Simulation summary

| Compound | Space group | Functional | Result | observed |
|---|---|---|---|---|
| Ta2NbSe6 | C2/m | r²SCAN+rVV10 | Vzz(Ta) -14.7 ×10²¹ V/m²; electric field gradient asymmetry η at the tantalum nucleus 0.11; magnitude of the Ta quadrupole coupling constant 1127 MHz; highest nuclear quadrupole resonance frequency of tantalum 241 MHz; Vzz(Nb) -6.32 ×10²¹ V/m²; electric field gradient asymmetry η at the niobium nucleus 0.70 | - |
| Sn2Ga3RhLa3 | P-62m | r2SCAN | Vzz(La) -4.52 ×10²¹ V/m²; electric field gradient asymmetry η at the lanthanum nucleus 0.76; magnitude of the La quadrupole coupling constant 22.5 MHz; highest nuclear quadrupole resonance frequency of lanthanum 4.53 MHz; Vzz(Rh) -0.12 ×10²¹ V/m²; electric field gradient asymmetry η at the rhodium nucleus 0.00 | - |
| SnZnK2F6 | R-3 | r2SCAN | Vzz(K) 1.06 ×10²¹ V/m²; electric field gradient asymmetry η at the potassium nucleus 0.00; magnitude of the K quadrupole coupling constant 1.55 MHz; highest nuclear quadrupole resonance frequency of potassium 0.775 MHz; Vzz(Zn) 0.33 ×10²¹ V/m²; electric field gradient asymmetry η at the zinc nucleus 0.00 | - |
| palmierite-type V2Ba3O8 | - | r2SCAN | Vzz(V) -0.87 ×10²¹ V/m²; electric field gradient asymmetry η at the vanadium nucleus 0.00; magnitude of the V quadrupole coupling constant 1.09 MHz; highest nuclear quadrupole resonance frequency of vanadium 0.234 MHz | - |
| perovskite CdCsF3 | - | r2SCAN | Vzz(Cs) 0.00 ×10²¹ V/m²; Vzz(Cd) 0.00 ×10²¹ V/m²; Vzz(F) 8.76 ×10²¹ V/m²; electric field gradient asymmetry η at the fluorine nucleus 0.00 | - |
| ZrAg2I8 | C2/m | r²SCAN+rVV10 | Vzz(Ag) 11.5 ×10²¹ V/m²; electric field gradient asymmetry η at the silver nucleus 0.13; Vzz(Zr) -3.87 ×10²¹ V/m²; electric field gradient asymmetry η at the zirconium nucleus 0.57; magnitude of the Zr quadrupole coupling constant 16.5 MHz; highest nuclear quadrupole resonance frequency of zirconium 4.67 MHz | - |
| La2Ni2SbP | P-6m2 | r2SCAN | Vzz(La) -3.19 ×10²¹ V/m²; electric field gradient asymmetry η at the lanthanum nucleus 0.00; magnitude of the La quadrupole coupling constant 15.9 MHz; highest nuclear quadrupole resonance frequency of lanthanum 3.41 MHz; Vzz(Sb) 1.06 ×10²¹ V/m²; electric field gradient asymmetry η at the antimony nucleus 0.00 | - |
| C12H9F3N2Si | P-1 | r²SCAN+rVV10 | Vzz(Si) -4.99 ×10²¹ V/m²; electric field gradient asymmetry η at the silicon nucleus 0.25 | - |
| AlInSr | C2/m | r2SCAN | Vzz(Sr) 2.25 ×10²¹ V/m²; electric field gradient asymmetry η at the strontium nucleus 0.09; magnitude of the Sr quadrupole coupling constant 16.6 MHz; highest nuclear quadrupole resonance frequency of strontium 2.76 MHz; Vzz(In) 3.50 ×10²¹ V/m²; electric field gradient asymmetry η at the indium nucleus 0.23 | - |
| Al8Pd4La | I4/mmm | r2SCAN | Vzz(La) 5.21 ×10²¹ V/m²; electric field gradient asymmetry η at the lanthanum nucleus 0.00; magnitude of the La quadrupole coupling constant 26.0 MHz; highest nuclear quadrupole resonance frequency of lanthanum 5.56 MHz; Vzz(Pd) -5.65 ×10²¹ V/m²; electric field gradient asymmetry η at the palladium nucleus 0.39 | - |
| RhCmO3 | Pnma | r2SCAN | Vzz(Rh) -3.06 ×10²¹ V/m²; electric field gradient asymmetry η at the rhodium nucleus 0.60 | - |
| ZnP3 | Pmmn | r2SCAN | Vzz(Zn) -0.73 ×10²¹ V/m²; electric field gradient asymmetry η at the zinc nucleus 0.84; magnitude of the Zn quadrupole coupling constant 2.14 MHz; highest nuclear quadrupole resonance frequency of zinc 0.582 MHz | - |
| ilmenite-type NaNbO3 | R-3 | r2SCAN | Vzz(Na) -0.091 ×10²¹ V/m²; electric field gradient asymmetry η at the sodium nucleus 0.00; magnitude of the Na quadrupole coupling constant 0.229 MHz; highest nuclear quadrupole resonance frequency of sodium 0.114 MHz; Vzz(Nb) 5.00 ×10²¹ V/m²; electric field gradient asymmetry η at the niobium nucleus 0.00 | NaNbO3 (Pmc21): quadrupole coupling = 2.1 MHz (for Na, for ²³Na, the larger of two sites, by nuclear magnetic resonance, on a sample made by solid-state synthesis), field gradient asymmetry = 0.7 (for Nb, give or take 0.1, by nuclear magnetic resonance) |
| Cr2TlCl6 | P2_1/m | r²SCAN+U+rVV10 | Vzz(Tl) -6.44 ×10²¹ V/m²; electric field gradient asymmetry η at the thallium nucleus 0.49; Vzz(Cr) 4.65 ×10²¹ V/m²; electric field gradient asymmetry η at the chromium nucleus 0.47; magnitude of the Cr quadrupole coupling constant 16.9 MHz; highest nuclear quadrupole resonance frequency of chromium 8.74 MHz | - |
| Bi2InLiCs2 | Ibam | r²SCAN+rVV10 | Vzz(Bi) -50.3 ×10²¹ V/m²; electric field gradient asymmetry η at the bismuth nucleus 0.17; magnitude of the Bi quadrupole coupling constant 513 MHz; highest nuclear quadrupole resonance frequency of bismuth 85.4 MHz | - |
| Sn2Rh4YCa | P-6m2 | r2SCAN | Vzz(Ca) -2.82 ×10²¹ V/m²; electric field gradient asymmetry η at the calcium nucleus 0.00; magnitude of the Ca quadrupole coupling constant 2.79 MHz; highest nuclear quadrupole resonance frequency of calcium 0.597 MHz; Vzz(Y) -6.97 ×10²¹ V/m²; electric field gradient asymmetry η at the yttrium nucleus 0.00 | - |